Simulation summary

Compound & Space group & Case & Functional & Remark & Result & observed \\
\hline
Heusler MnRh$_{2}$Sn & - & - & DFT-r2SCAN & - & magnetization M 1.3 μ_B/atom & saturation moment per atom = 0.775 μB (L21, spontaneous magnetisation at 4.2 or 5 K) \\
stannite Cu2CdSnS4 & I-42m & neutral Cu vacancy, 32-atom cell, from the pure elements & DFT-PBEsol & - & defect formation energy 0.8 eV & - \\
HfTi$_{5}$Cr$_{2}$N$_{8}$ & I4/mmm & - & SCAN & not the ground state & computed E$_{gap}$ 0.0 eV & - \\
ilmenite-type magnesium metagermanate & - & - & DFT-PBE & doubtful: the cell isn't fully relaxed & average volume per atom 10 Å3/atom & volume = 9.67 Å³/atom (diffraction) \\
ZrPtSi & F$\bar{4}$3m & $\mathrm{Sb_{Si}}$, 1 in 8 & DFT-PBEsol & - & unit-cell edge length a 6.106 Å; mean distance between the dopant and its 4 nearest neighbours 2.714 Å; relative change in volume per atom 1.875 % & - \\
gold & - & thin (111)-oriented layer, about 7 Å thick, with Fe for the outermost Au & DFT-PBEsol & - & average nearest-neighbour interatomic distance 2.691 Å; thickness t measured between outermost atomic centres 4.211 Å; substituent–host nearest-neighbor distance in the film 2.691 Å & - \\
W$_{4}$As$_{4}$I$_{3}$Br & Pm & - & DFT-r2SCAN & doubtful: it includes the strain energy of another functional's geometry & ΔE$_{f}$ 0.1 eV/atom & - \\
beta-gallia & C2/m & (100)-oriented surface, 6.0 Å film & DFT-PBE & doubtful: it includes the strain energy of another functional's geometry & surface energy γ 0.4 J/m^2 & - \\
WMoN$_{2}$ & Imm2 & (100)-oriented surface, 7.2 Å film & DFT-PBE & - & density of states N(E) averaged over approximately E$_{F}$ ± 0.2 eV 0.646 states/eV per atom & - \\
HfPtS$_{2}$Se$_{2}$ & Imm2 & $\mathrm{Al_{Hf}}$, 1 in 4 & r²SCAN+D3(BJ)-ATM & doubtful: it includes the strain energy of another functional's geometry & energy of substitution 2.4 eV & - \\
B27 titanium monosilicide & - & $\mathrm{Nb_{Ti}}$, 25% Nb & DFT-PBEsol & doubtful: the average over energy may be far from the value at the Fermi level itself, and can even change the other way & density of states N(E) averaged over approximately E$_{F}$ ± 0.4 eV 0.469 states/eV per atom & - \\
WMoSe$_{3}$Te & Pmc2$_{1}$ & isolated sheet, 2 layers & DFT-PBE & doubtful & electron affinity 4.3 eV & - \\